Formula & Symmetry & Case & Theory & Calculated E$_g$ [eV] & experiment \\
\hline
KCdCrBr6 & P312 & +1% biaxial strain in the (0001) plane, other dimensions held & HSE06 & 3.18 & - \\
Cs$_2$Na$_2$HfSe$_4$ & C222 & in the Cs$_2$Na$_2$HfTe$_4$ lattice & PBE0 & 3.84 & - \\
K$_2$TaBiSe$_6$ & R3 & - & r2SCAN & 0.00 & - \\
NiCu$_2$In$_3$ & P3m1 & in the NiAg$_2$In$_3$ lattice & PBEsol & 0.00 & - \\
α-oxygen & C2/m & at a pressure of 4.5 GPa & mBJ & 4.28 & - \\
NaSbSeTe & R3m & - & HSE06 & 1.29 & - \\
Rh$_2$NiCuAl$_4$ & Amm2 & at a pressure of 20 GPa & HSE06 & 0.00 & - \\
CdHgSe2 & P4/mmm & - & HSE03 & 0.00 & - \\
Cs$_4$TaV$_3$N$_8$ & P$\bar{4}$m2 & - & HSE06 & 1.54 & - \\
Sb3Cl14Br & I4/m & - & r²SCAN+rVV10 & 0.92 & - \\
CdZnSeTe & R3m & - & GW (G0W0@HSE06) & 1.15 & - \\
CsKCu$_2$C$_4$ & P4/mmm & - & M08-HX & 4.95 & - \\
Mg2Zn3Se5 & Imm2 & on the lattice of Mg2Zn3S5 & SCAN & 2.85 & - \\
KNaBeGeCl$_6$ & R3 & -1% equibiaxial strain in (0001) & HSE06 & 5.35 & - \\
PbGe$_3$Te$_4$ & R3m & at a pressure of 3 GPa & HSE06 & 0.68 & - \\
Sc4AgNi2Mg & R-3m & - & HSE06 & 0.00 & - \\
alpha-magnesium pyrovanadate & - & uniaxial strain ∥ [010]: -3%, transverse dimensions constant & r2SCAN & 3.59 & - \\
elemental sulfur (S) & Pnnm & +0.8% equibiaxial strain in (010) & GW (G0W0@r²SCAN) & 3.69 & unstrained S (native sulfur, Fddd): band gap 2.6 eV (approximate) \\
Nb$_3$Co$_8$Pt & P3m1 & at a pressure of 12 GPa & PBEsol & 0.00 & - \\
trilead tetraoxide (Pb$_3$O$_4$) & Pbam & at a pressure of 6 GPa & HISS & 2.15 & Pb3O4 (P42/mbc): band gap 2.1 eV (n-type) \\
tungsten(VI) sulfide (WS$_3$) & P$\bar{1}$ & - & r²SCAN+rVV10 & 0.00 & - \\
strontium metaniobate (SrNb$_2$O$_6$) & P$\bar{3}$1m & -2.4% equibiaxial strain in (0001) & HSE06 & 5.46 & unstrained SrNb2O6 (P21/c): band gap 4.18 eV (powder, UV-vis diffuse reflectance absorption edge) \\
scandium disilicide (ScSi$_2$) & Cmcm & shear strain of +4.5% between the [010] and [100] directions & LDA & 0.00 & - \\
In2AgAu3Sn3 & P3m1 & +4.5% shear strain between [11-20] and [0001] & HSE06 & 0.00 & - \\
rock-salt rubidium fluoride & Fm$\bar{3}$m & ε_[110] = +2%, uniaxial & PBEsol & 5.58 & unstrained RbF (rock salt, Fm-3m): band gap 10.3 eV (mostly low-temperature values) \\
H$_3$GaNF$_3$ & Aem2 & +2.25% equibiaxial strain in (010) & HSE06@PBE & 7.47 & - \\
Mg2RuH6 & Fm-3m & - & LDA & 2.99 & - \\
Ag$_2$Sn$_3$GeTe$_6$ & C2/m & - & SOGGA & 0.00 & - \\
chalcopyrite CGSe & - & shear strain of +2.4% between the [110] and [001] directions & HSE06 & 1.36 & unstrained CuGaSe2 (chalcopyrite, I-42d): band gap 1.72 eV \\
PbFCl-type lanthanum sulfofluoride & - & +0.5% equibiaxial strain in (001) & HSE06 & 2.24 & unstrained LaSF (P4/nmm): band gap 2.71 eV (powder, diffuse reflectance) \\
RuPt$_4$Ni$_3$ & I4/mmm & - & LDA & 0.00 & - \\
Ti$_2$Si$_2$O$_7$ & C2/m & - & LDA & 0.00 & - \\